{"formula": "SnPb4CGe4", "sg": "I-4m2", "xc": "r2SCAN meta-GGA", "volume [Å³/atom]": 28.5}
{"formula": "orthorhombic Zr-Co-Ga compound Zr4CoGa3", "sg": "Pmm2", "xc": "DFT (PBEsol)", "volume [Å³/atom]": 18.0}
{"formula": "Ca2CrO3I", "sg": "P4/nmm", "xc": "DFT-LDA", "volume [Å³/atom]": 15.6}
{"formula": "monoclinic C20H28I2O4", "sg": "P2_1/c", "xc": "HSE06+D3(BJ)", "volume [Å³/atom]": 10.1}
{"formula": "tetragonal tungsten tetrafluoride", "sg": "I4/mmm", "xc": "rVV10", "volume [Å³/atom]": 12.8}
{"formula": "orthorhombic Al3InAsSb3", "sg": "Amm2", "xc": "DFT (PBEsol)", "volume [Å³/atom]": 28.9}
{"formula": "SnGe3Si10", "sg": "R3m", "case": "-1% biaxial strain in the (0001) plane", "xc": "PET-OMat-S (machine-learned potential)", "volume [Å³/atom]": 21.6}
{"formula": "Ca2AgSbS4", "sg": "Imma", "case": "Imma order with 46% unlike pairs", "xc": "DFT (PBEsol)", "volume [Å³/atom]": 21.6}
{"formula": "orthorhombic calcium orthostannate", "sg": "Pbam", "case": "biaxial ε_∥ = +1.5%, (001) plane", "xc": "DFT (PBEsol)", "volume [Å³/atom]": 13.2, "observed": "unstrained Ca2SnO4 (Pbam): volume = 13.02 Å³/atom (diffraction)"}
{"formula": "tetragonal Mn-Co-Sn compound MnCoSn", "sg": "I4mm", "xc": "DFT (PBEsol)", "volume [Å³/atom]": 14.4}
{"formula": "tetragonal Ag4TeS5", "sg": "I4/m", "case": "P = 5 GPa", "xc": "DFT (PBEsol)", "volume [Å³/atom]": 17.6}
{"formula": "orthorhombic barium gold hafnium selenide (BaAu2HfSe4)", "sg": "I222", "xc": "HSE06 hybrid DFT", "volume [Å³/atom]": 29.5}
{"formula": "TiCr2", "sg": "Fd-3m", "case": "at 16 GPa", "xc": "PET-OMAD-S (machine-learned potential)", "volume [Å³/atom]": 12.1, "observed": "TiCr2 (P63/mmc) at ambient pressure: volume = 14.05 Å³/atom (diffraction)"}
{"formula": "trigonal palladium gold telluride (Pd2AuTe6)", "sg": "P-31m", "case": "biaxial ε_∥ = -1.2%, (0001) plane", "xc": "DFT (PBEsol)", "volume [Å³/atom]": 24.1}
{"formula": "Th3P4-type hafnium(IV) nitride", "case": "biaxial ε_∥ = +1.5%, (110) plane", "xc": "PET-MAD-S 1.6 (machine-learned potential)", "volume [Å³/atom]": 11.0, "observed": "unstrained Hf3N4 (I-43d): volume = 10.75 Å³/atom (diffraction)"}
{"formula": "KIrSe2", "sg": "R-3m", "xc": "DFT (PBEsol)", "volume [Å³/atom]": 22.3}